YScV2O8 in I-4; r2SCAN; cell parameter a 4.941 angstrom; unit cell dimension c 10.91 angstrom; density ρ 4.533 g cm⁻³; average nearest-neighbor distance ⟨dNN⟩ 1.816 angstrom; shortest Sc–neighbor distance in the first coordination shell 2.231 angstrom; longest Sc–X distance (X = first-shell neighbor) 2.287 angstrom
CaPdGeSi2 in I4mm; PBEsol; DOS within ~0.2 eV of EF 0.292 states/eV per atom; GH 32.78 GPa; polycrystalline Young's modulus (Hill) 88.15 GPa; elastic tensor component C11 121.8 GPa; elastic tensor component C12 73.49 GPa; elastic tensor component C13 79.36 GPa
FrOsF6 in R-3m; r2SCAN (remark: without LO-TO splitting); top zone-centre optical mode 675 1/cm
Ge2Si in P-3m1, under biaxial strain of -0.75% in the (0001) plane; PBEsol on HSE06 bands + spin-orbit coupling (remark: doubtful); one-third of the trace of the electron mobility tensor at 300 K 1030 cm²/Vs; average electron mobility in the strained plane at 300 K 1024 cm²/Vs; Tr(μh)/3 at T = 300 K 5957 cm²/Vs; average μh in the strain plane at 300 K 8253 cm²/Vs; mobility of holes along the normal to the strained plane at T = 300 K 1367 cm²/Vs
Cu2NiZrO4 in P2/m; PET-OMat-S (machine-learned potential); lowest zone-center optical phonon frequency (negative if imaginary) 29.49 1/cm
BaCaBiBr in R-3m; PBEsol (remark: doubtful: two programs disagree under PBEsol); reciprocal of the direction-averaged inverse hole effective mass 1.355 m_0
MnPd5 in P-62m; r2SCAN (remark: not the ground state; without LO-TO splitting); top zone-centre optical mode 214 1/cm
CdZn3S3Se in R3m; r2SCAN+D3(BJ)-ATM; reciprocal of the direction-averaged inverse hole effective mass 0.427 m_0
ordered HgSi0.25Ge0.75 in R3m; LDA; average volume per atom 24.7 Å^3/atom
K4SeSO6 in P3m1, under biaxial strain of -2% in the (0001) plane; PBEsol; calculated bandgap 4.36 eV
Ag8SeF6 in R-3; r2SCAN; average volume per atom 15.5 Å^3/atom
ZrAg5 in Cmmm; EAM (force field); average volume per atom 17.9 Å^3/atom
Cu2SiCl6 in R3; rVV10; average volume per atom 21.1 Å^3/atom
B11 TiAu in P4/nmm, +1.6% [001] uniaxial strain; PBEsol; average volume per atom 16.5 Å^3/atom; vs measured: unstrained TiAu (Pm-3m): volume = 17.23 Å³/atom (diffraction)
La3In2Ga in P-3m1; PBEsol; lowest zone-center optical phonon frequency (negative if imaginary) 59.50 1/cm
ordered Mg0.5Cd0.25Zn0.25Se in Cm, under biaxial strain of -1.6% in the (001) plane; r2SCAN; cell parameter a 15.23 angstrom; lattice constant b 4.121 angstrom; unit cell dimension c 7.318 angstrom; density ρ 4.394 g cm⁻³; average nearest-neighbor distance ⟨dNN⟩ 2.514 angstrom; shortest Zn–neighbor distance in the first coordination shell 2.459 angstrom